First-principles data

- MoRu6Co3 [P3m1], Ir substituting for Co (next to 9 Co and 3 Mo), 16.7% Ir: PBEsol a 2.676 Å, unit-cell edge length c 20.82 Å, ⟨d⟩ from the doped site to its 12 NNs 2.662 Å, lattice volume change on a per-atom basis 1.368 %
- Fe6CSi2 [P-62m, no. 189]: r²SCAN a 6.130 Å, unit-cell edge length c 2.893 Å
- TiC2O6 [P21/c, no. 14]: HSE06 a 4.746 Å, lattice constant b 7.956 Å, unit-cell edge length c 6.907 Å
- FeGa4Al [I4/mcm, no. 140], In_Al center, on 1 of 4 sublattice sites: PBEsol a 6.240 Å, unit-cell edge length c 9.662 Å, ⟨d⟩ from the doped site to its 2 NNs 2.508 Å, lattice volume change on a per-atom basis 2.744 %
- Y3TaO7 [P-1, no. 2], F_O center (site 4 of 7), on 1 of 28 sublattice sites: HSE06 a 6.370 Å, lattice constant b 6.446 Å, unit-cell edge length c 7.445 Å, mean shortest interatomic distance from the doping site 2.164 Å, lattice volume change on a per-atom basis -0.411 %
- Mn2ZnC [P63/mmc, no. 194]: r²SCAN a 2.863 Å, unit-cell edge length c 12.73 Å, calculated density 6.880 g/cc, average nearest-neighbor distance 2.148 Å, minimum distance between any two atoms 1.971 Å
- Cd6Zn2Se5Te3 [P3m1], P substituting for Se (site 2 of 5), 1 in 15: r²SCAN a 4.340 Å, unit-cell edge length c 28.82 Å, ⟨d⟩ from the doped site to its 4 NNs 2.494 Å, lattice volume change on a per-atom basis -0.599 %
- osbornite (titanium nitride), Na_Ti center, on 1 of 27 sublattice sites: r²SCAN a 4.245 Å, ⟨d⟩ from the doped site to its 6 NNs 2.210 Å, lattice volume change on a per-atom basis 0.370 %
- sulfur trioxide [P21/c, no. 14]: r2SCAN+rVV10 a 6.057 Å, lattice constant b 4.031 Å, unit-cell edge length c 8.862 Å [experimental value: a = 6.2, b = 4.06, c = 9.31 Å (X-ray diffraction, on the paper's own axes)]
- Pb4Hf3TiO12 [Pm, no. 6], Sb_Pb center (site 3 of 3), on 1 of 8 sublattice sites: HSE06 a 4.143 Å, lattice constant b 11.62 Å, unit-cell edge length c 5.882 Å, ⟨d⟩ from the doped site to its 3 NNs 2.009 Å, lattice volume change on a per-atom basis 1.359 %
- MgHgTe2 [P3m1, no. 156], Ag_Mg center, on 1 of 9 sublattice sites: r²SCAN a 4.601 Å, unit-cell edge length c 7.523 Å, ⟨d⟩ from the doped site to its 4 NNs 2.779 Å, lattice volume change on a per-atom basis -0.476 %
- TiNbW4N6 [Pmm2, no. 25]: r²SCAN a 2.879 Å, lattice constant b 8.530 Å, unit-cell edge length c 4.983 Å
- KO3Br [R3m]: r²SCAN a 5.957 Å, unit-cell edge length c 8.195 Å, calculated density 3.303 g/cc, average nearest-neighbor distance 1.915 Å, minimum distance between any two atoms 1.673 Å [experimental value: a = 6.015, c = 8.142 Å (KBrO3 type), density = 3270 kg/m³ (291 K)]
- La8As3PSe4 [R-3m, no. 166], Br_Se center (site 1 of 2), on 1 of 8 sublattice sites: r²SCAN a 8.669 Å, unit-cell edge length c 21.40 Å, ⟨d⟩ from the doped site to its 6 NNs 3.243 Å, lattice volume change on a per-atom basis 0.291 %
- wolframite-type ScNbO4 [P2/c], Ta substituting for Sc, 1 in 4: HSE06 a 4.791 Å, lattice constant b 5.690 Å, unit-cell edge length c 5.145 Å, ⟨d⟩ from the doped site to its 6 NNs 1.998 Å, lattice volume change on a per-atom basis 1.125 %
- Ca3STe2 [P-3m1]: HSE06 a 4.342 Å, unit-cell edge length c 10.72 Å, calculated density 3.867 g/cc, average nearest-neighbor distance 3.048 Å, minimum distance between any two atoms 2.952 Å